DFT results

Co3S4 in Fd-3m / rev-vdW-DF2 / mean atomic volume 14.2 Å^3/atom; vs measured: volume 14.91 Å³/atom (diffraction)
LiOH in P4/nmm, No. 129 / HSEsol / calculated band gap 5.91 eV
AlI3 in P21/c / r²SCAN0 / calculated minimum direct band gap 5.25 eV
orthorhombic PdSe<sub>2</sub> / rev-vdW-DF2 (remark: the same as without the splitting, since it is a metal in rev-vdW-DF2) / highest Γ-point phonon frequency including LO-TO splitting 199 1/cm